First-principles data

Pb2MnNSb [P4/mmm] | vdW-DF-C09 (remark: not the ground state) | N(E) within ~0.2 eV of EF: 0.540 states/eV per atom | near-EF spin polarization: -1.18 % | maximum spin magnetic moment on a single atom: 3.817 μ_B
Cr3FeCo4 [I4/mmm], +3% biaxial strain in the (001) plane | MEAM (force field) (remark: doubtful: it relaxed to a cell whose proportions differ from the given one's by over 8%) | strain energy Es: 2.485 meV per atom | mean biaxial stress (tension positive): 0.281 GPa
Mn2CoGe [P4/mmm], +1.5% biaxial strain in the (001) plane | HSE06 (remark: doubtful: it relaxed to a cell whose proportions differ from the given one's by over 8%) | magnetization M: 2.59 μB/atom; vs lab value: unstrained Mn2CoGe (F-43m): saturation moment per atom = 0.7475 μB (polycrystal, 5 K, SQUID)
Se₅Sn₆Te [P3̄m1, no. 164] | MS2 | mean atomic volume: 27.1 Å³/atom
ZnSnO3 [I4/mcm] | revTPSS (remark: doubtful: it includes the strain energy of another functional's geometry) | heat of formation: -1.29 eV/atom
FLa₂NSe [C2/m, no. 12] | PET-MAD-S 1.6 (machine-learned potential) (remark: without LO-TO splitting) | maximum zone-center phonon frequency (no LO-TO splitting): 499 1/cm
MnO3Cl [Cmc21], at 2 GPa | rVV10 | mean atomic volume: 15.2 Å³/atom
Au2CdSiS4 [Pmn21] | PBEsol (remark: doubtful) | hole effective mass mh* harmonically averaged over directions: 0.663 m0
Cu₂O₅Se₂Sr₃Y₂ [I4/mmm, no. 139] | PBEsol | mean atomic volume: 17.4 Å³/atom
C₂RuSc [P4/nmm, no. 129] | PBEsol | mean atomic volume: 11.5 Å³/atom
CGeSi₂ [C2/m, no. 12] | LAK (remark: doubtful: a label or description may not fit the structure that was computed) | computed band gap: 0.00 eV
RhNi4 [I4/mmm], +2% biaxial strain in the (001) plane | PBEsol (remark: doubtful: differences from other cells or methods may come from unequal k-meshes, smearings or other settings) | magnetocrystalline anisotropy energy E_MCA (positive favors an easy axis): 0.018 meV per atom | MAE per unit volume (positive for easy-axis anisotropy): 0.257 MJ/m³